DFT results

Task: estimate the PET-OMat-S+D3(BJ) (machine-learned potential) result for Mo2S3Te (P3m1) (-4.5% biaxial strain in the (0001) plane).
Answer: volume 18 Å³ per atom

Task: estimate the PET-OMAD-S (machine-learned potential) result for ordered Hf0.25Ti0.75Si0.75Ge0.25 (Pm, no. 6).
Answer: lowest optical phonon at the zone centre (negative if imaginary) 123.2 cm⁻¹

Q: What does r²SCAN give for 4H diamond (C) (P63/mmc)?
A: The volume is 6 Å³ per atom.
As measured, C (Fd-3m) has a volume of 5.67 Å³/atom (293 K, diffraction).

Q: What does PBE+U give for Mn2InGaO5 (P6_3/mmc, no. 194)?
A: The volume is 13 Å³ per atom.

Q: What does GFN1-xTB (tight binding) give for ordered Sn0.125Si0.375Ge0.5 (P3m1, no. 156) (+1.5% shear strain between [0001] and [1-100])?
A: The density of states within about 0.2 eV of the Fermi level is 0.089 states/eV per atom, the energy relative to the unstrained cell is 0.445 meV/atom and the shear stress is 0.391 GPa.

Q: What does PBEsol give for Li2I3 (R-3c)?
A: The lattice constant a is 7.408 Å, the lattice constant c is 18.15 Å, the density is 4.558 g/cm³, the mean distance to the nearest neighbour is 2.834 Å, the shortest distance from Li to its first shell of neighbours is 2.834 Å and the longest distance from Li to its first shell of neighbours is 3.324 Å.

Q: What does PET-OMAD-S+D3(BJ) (machine-learned potential) give for SbInSe2Te (R3m, no. 160)?
A: The formation energy is -0.3 eV per atom.

Q: What does r²SCAN give for Cu4GaAsO8 (I-4m2)?
A: The volume is 11 Å³ per atom.

Task: estimate the HSE06 result for ordered Hf0.5Zr0.25Ti0.25O2 (P-4m2, no. 115) (at 6 GPa).
Answer: calculated band gap 3.8 eV

Q: What does PBEsol give for Ti4AlN3 MAX phase?
A: The lowest optical phonon at the zone centre (negative if imaginary) is 69.28 cm⁻¹.

Task: estimate the rev-vdW-DF2 result for calomel (mercury(I) chloride) (+2% biaxial strain in the (100) plane).
Answer: electron effective mass 0.72 electron masses

Q: What does MACE-MPA-0 (machine-learned potential) give for La6CdInC2 (P4/mmm, no. 123) (remark: without LO-TO splitting)?
A: The highest zone-center phonon is 274 cm⁻¹.

Q: What does PBE give for ordered Ge0.5Si0.5O2 (Cmmm, no. 65) (at 3 GPa)?
A: The electron effective mass is 0.36 electron masses.

Task: estimate the PET-MAD-S 1.6 (machine-learned potential) result for ordered In0.5Ga0.25Al0.25N (Pm, no. 6) (-2% uniaxial strain along [001]).
Answer: volume 13 Å³ per atom

Q: What does PBEsol give for GeSiCSn (Pmm2, no. 25)?
A: The formation energy is 0.4 eV per atom.

Q: What does PBEsol give for ordered Zr0.5Hf0.5Si2 (C2/m, no. 12)?
A: The density of states within about 0.4 eV of the Fermi level is 0.285 states/eV per atom.

Q: What does MACE-MPA-0+D3(BJ) (machine-learned potential) give for 2H-silicon carbide (+1% uniaxial strain along [0001])?
A: The energy relative to the unstrained cell is 1.898 meV/atom and the uniaxial stress, positive in tension is 5.727 GPa.

Q: What does PBE give for rhombohedral perovskite LAO (+0.8% biaxial strain in the (0001) plane)?
A: The electron effective mass is 1.09 electron masses.

Q: What does rev-vdW-DF2 give for TiMoS4 (P-6m2, no. 187) (on the lattice of WMoS4) (remark: doubtful)?
A: The density of states within about 0.2 eV of the Fermi level is 0.153 states/eV per atom.

Q: What does PBE give for LiCuO (Cmme, no. 67)?
A: The volume is 13 Å³ per atom.
Experimentally, LiCuO (I4/mmm) has a volume of 11.50 Å³/atom (diffraction).

Task: estimate the r²SCAN result for SrTi2ZrO6 (P4/mmm) (at 12 GPa).
Answer: volume 11 Å³ per atom

Task: estimate the PET-OMat-S+D3(BJ) (machine-learned potential) result for YBi2O4Cl (P4/mmm, no. 123) (+1.5% biaxial strain in the (110) plane).
Answer: energy relative to the unstrained cell 3.618 meV/atom and mean in-plane stress, positive in tension 2.290 GPa

Task: estimate the PBEsol result for divanadium carbide (V2C) (Fd-3m, no. 227).
Answer: volume 11 Å³ per atom
Experiment gives V2C (Pbcn) a volume of 10.99 Å³/atom (diffraction).

Task: estimate the MACE-MPA-0 (machine-learned potential) result for Ca2TiSnO6 (P4/mmm).
Answer: bulk modulus 169 GPa